Hf2Al3 (Fdd2), (100) surface, 7.1 Å film | DFT (LDA) | density of electronic states g(E) within roughly 0.2 eV on either side of the Fermi level 0.826 states/eV per atom
D023 HfAl$_3$, Mo dopant on a Hf site (Mo$_\text{Hf}$), sublattice concentration 1/10 | DFT-PBE (remark: doubtful: it includes the strain energy of another functional's geometry) | substitution energy E$_{sub}$ 1.04 eV
SnGe$_2$ (#164), Sb dopant on a Sn site (Sb$_\text{Sn}$), sublattice concentration 1/8 | DFT (LDA) (remark: doubtful) | density of electronic states g(E) within roughly 0.4 eV on either side of the Fermi level 0.179 states/eV per atom
Fe$_3$Co$_2$Pt (#123), (110) surface plane, slab thickness = 5.9 Å | SevenNet-0 (machine-learned potential) | γ$_{surf}$ 2.06 J m-2
alpha-PbF$_2$, (010) surface plane, slab thickness = 7.7 Å | DFT-PBEsol | γ$_{surf}$ 0.25 J m-2
BiSb5Se3Te6 (P1), Zn substituting for Sb (site 5 of 5), 1 in 10 | DFT (LDA) | substitution energy E$_{sub}$ 0.30 eV
C11b NbSi$_2$ | DFT (LDA) | V/N 14.3 Å³ per atom [observed: NbSi2 (P6222): volume 14.60 Å³/atom (diffraction)]
HfZr$_2$TiO$_8$ (#3), As dopant on an O site (As$_\text{O}$) (site 4 of 4), with 12.5% arsenic | DFT-PBEsol | length of lattice vector a 6.253 Å | b 5.340 Å | cell length c 6.235 Å | average of the 3 shortest interatomic distances from the doping site 2.566 Å | volume change per atom 7.286 %
In5GaP3As3 (Cm) | HSE06@PBE | calculated VBM–CBM gap 0.83 eV
Si$_2$CGe (#156), (11$\bar{2}$0) surface plane, slab thickness = 6.8 Å | DFT-PBEsol | ionisation energy 4.49 eV
Hf$_3$S$_2$Se$_2$Te$_2$ (#5) | r2SCAN+D3(BJ) | average nearest-neighbor distance around Hf (CN = 6) 2.698 Å
wurtzite BN, (11$\bar{2}$0) surface plane, slab thickness = 5.1 Å | DFT-r2SCAN | E$_{vac}$ − E$_{CBM}$ 2.28 eV [observed: BN (cubic, F-43m): electron affinity -0.3 eV]
Zn2SeTe (P3m1), neutral Se vacancy (site 1 of 3), 36-atom cell, from the pure elements | DFT-PBE | E$_{form}$ 3.19 eV
CoPtGeSi (#4), (100) surface plane, slab thickness = 9.5 Å | DFT-PBEsol | nearest-neighbor distance averaged over all atoms 2.355 Å | extent of the slab's atomic coordinates along the surface normal 7.875 Å | shortest interatomic distance 2.296 Å
FeGa$_3$ (#136) | DFT-PBE | length of lattice vector a 6.266 Å | cell length c 6.566 Å | density 6.827 g/cm3 | nearest-neighbor distance averaged over all atoms 2.382 Å | shortest interatomic distance 2.366 Å [observed: a = 6.263, c = 6.556 Å (tP16)]
SiGe (#1), neutral Ge-on-Si antisite (Ge$_\text{Si}$) (site 6 of 6), germanium-rich, 48 atoms/cell | DFT-PBE | E$_{form}$ 0.06 eV
NaSbTe2 (R-3m), neutral Te vacancy, 28-atom cell, from the pure elements | PET-OMat-S+D3(BJ) (machine-learned potential) | E$_{form}$ 2.00 eV
SrSnO$_3$ (#74) | DFT-PBE | V/N 14.1 Å³ per atom [observed: SrSnO3 (Pnma): volume 13.13 Å³/atom (diffraction)]
Ba$_3$Sr$_3$Pb$_2$S$_2$ (#115) | DFT-PBEsol | calculated VBM–CBM gap 0.00 eV
Mo$_2$SeTe$_3$ (#156), neutral Te-site vacancy (V$_\text{Te}$) (site 3 of 3), 24-atom simulation cell | r2SCAN+rVV10 | mean radial shift ⟨Δr⟩ of the defect's first neighbours (negative if inward) -0.040 Å | maximum host-atom displacement 0.058 Å
HfTiO4 (C2) | DFT-PBEsol | V/N 12.6 Å³ per atom
CrVO$_3$ (#161) | DFT-PBEsol | length of lattice vector a 4.818 Å | cell length c 13.94 Å
Al3BN4 (Cmc21), Zn substituting for Al (site 2 of 2), 1 in 18 | DFT-PBE | total spin moment m$_s$ of the cell 0.926 Bohr magnetons | max. atomic spin moment m$_s$ 0.097 Bohr magnetons
LaPd$_2$Sb$_2$ (#129) | MS2 | density of electronic states g(E) within roughly 0.4 eV on either side of the Fermi level 0.384 states/eV per atom